Computed values

When TaSi$_2$ [No. 139] (in the WSi$_2$ lattice) is calculated with PBE, the density of states within about 0.2 eV of the Fermi energy is 0.272 states/eV per atom.
We ran PBE on ordered Si$_{0.5}$Ge$_{0.3}$Sn$_{0.2}$ [No. 160] (+1.5% biaxial strain parallel to (0001)) and found that its density of states within about 0.2 eV of the Fermi energy is 0.052 states/eV per atom, its energy relative to the unstrained structure is 4.451 meV/atom and its mean in-plane stress σ$_∥$ (positive = tensile) is 2.039 GPa.
When MoPb2 [P6222] is calculated with r2SCAN, the mean atomic volume is 22 Å³/atom.
We ran WC on MgAg$_2$ [No. 63] (at 12 GPa) (remark: doubtful: it relaxed to a cell whose proportions differ from the given one's by over 8%) and found that its mean atomic volume is 16 Å³/atom.
When LiNbO$_2$ [No. 194] ([0001] axis strained by -3.6%, remaining dimensions unchanged) is calculated with PBE, the hole conductivity effective mass (directional harmonic mean) is 0.614 m₀, the energy relative to the unstrained structure is 10.83 meV/atom and the uniaxial stress (tension positive) is -9.582 GPa.
When D022 VAl$_3$ [No. 139] is calculated with r2SCAN, the avg. Fermi velocity v$_F$ is 2.250 10⁵ m/s, the G$_{VRH}$ is 111.4 GPa, the Hill Young's modulus E$_H$ is 261.0 GPa, the second-order elastic constant C$_{11}$ is 246.0 GPa, the second-order elastic constant C$_{12}$ is 101.5 GPa and the second-order elastic constant C$_{13}$ is 52.18 GPa.
When PbSiN2 [P3m1] (+0.5% biaxial strain in the (0001) plane) is calculated with LDA, the hole conductivity effective mass (directional harmonic mean) is 0.442 m₀.
We ran HSE03 on MnSnO$_3$ [No. 148] (in the MnGeO$_3$ lattice) and found that its net magnetization is 0.0 μ_B/atom.
We ran LDA on Y3InP4 [Pm-3m] and found that its calculated E$_{gap}$ is 0.0 eV.
We ran PBE on AgInBi$_2$ [No. 71] (+1% biaxial strain parallel to (001)) and found that its length of lattice vector a is 3.576 Å, its length of lattice vector b is 4.725 Å, its unit-cell edge length c is 13.68 Å, its crystallographic density D$_x$ is 9.206 g/cm3, its nearest-neighbor distance averaged over all atoms is 3.023 Å and its shortest center-to-vertex distance in the Bi coordination polyhedron is 3.083 Å.
We ran PBEsol on TiSi$_2$C$_2$Sn [No. 156] and found that its crystallographic density D$_x$ is 4.556 g/cm3, its nearest-neighbor distance averaged over all atoms is 2.087 Å, its length of lattice vector a is 3.208 Å, its unit-cell edge length c is 20.18 Å and its average of the 4 shortest interatomic distances from the Ti site is 2.660 Å.
When orthorhombic WP (+2.25% biaxial strain parallel to (001)) is calculated with MS2, the density of states within about 0.2 eV of the Fermi energy is 0.434 states/eV per atom.
We ran PET-OMAD-S+D3(BJ) (machine-learned potential) on MgGeN$_2$ [No. 160] and found that its formation enthalpy is -0.6 eV atom⁻¹.
When InGaO$_3$ [No. 161] (+1.6% (11$\bar{2}$0) biaxial strain, out-of-plane dimension fixed) is calculated with PBEsol, the energy relative to the unstrained structure is 5.934 meV/atom and the mean in-plane stress σ$_∥$ (positive = tensile) is 5.631 GPa.
When Zr3VC4 [Pm-3m] (+2% biaxial strain in the (110) plane) is calculated with PET-OMat-S (machine-learned potential), the energy relative to the unstrained structure is 13.91 meV/atom and the mean in-plane stress σ$_∥$ (positive = tensile) is 9.015 GPa.
We ran PBEsol on FeCo2Ni [P4/mmm] and found that its density of states within about 0.2 eV of the Fermi energy is 0.912 states/eV per atom, its avg. Fermi velocity v$_F$ is 3.028 10⁵ m/s, its spin polarisation in the vicinity of the Fermi level is -58.39 % and its highest spin moment of any atom is 2.583 Bohr magnetons.
We ran PET-OMat-S (machine-learned potential) on Hf2WMoN4 [P4mm] and found that its bulk modulus K is 289 GPa.
When ordered Mg$_{0.375}$Zn$_{0.625}$S$_{0.5}$Se$_{0.5}$ [No. 6] (uniaxial strain ∥ [010]: -0.75%) is calculated with PBE+D3, the effective mass of electrons is 0.16 m₀.
When RhCo$_4$Ni [No. 8] (+1% biaxial strain parallel to (001)) is calculated with PBE, the longest Ni bond length in the first coordination shell is 2.605 Å and the lattice strain perpendicular to the (001) planes is -0.941 %.
We ran LDA on Al$_3$AsSb$_2$ [No. 44] (+1.6% biaxial strain parallel to (001)) and found that its length of lattice vector a is 4.291 Å, its length of lattice vector b is 12.86 Å, its unit-cell edge length c is 5.856 Å, its crystallographic density D$_x$ is 4.105 g/cm3, its nearest-neighbor distance averaged over all atoms is 2.532 Å and its shortest center-to-vertex distance in the Sb coordination polyhedron is 2.645 Å.
We ran PBEsol on In$_2$GaPAs$_2$ [No. 8] (uniaxial strain ∥ [001]: +1%) and found that its longest As bond length in the first coordination shell is 2.659 Å and its avg. transverse strain ε$_T$ is -0.266 %.
When SnCdS$_2$ [No. 99] (at 1.5 GPa) is calculated with rSCAN (remark: doubtful), the density of states within about 0.2 eV of the Fermi energy is 0.122 states/eV per atom.
When hcp Pt [No. 194] is calculated with PET-MAD-S 1.6 (machine-learned potential), the mean atomic volume is 16 Å³/atom. As measured, Pt (Fm-3m) has a volume of 15.09 Å³/atom (diffraction).
We ran PET-OMat-S (machine-learned potential) on CoAuCu$_2$Sn$_4$ [No. 156] and found that its bulk modulus K is 84 GPa.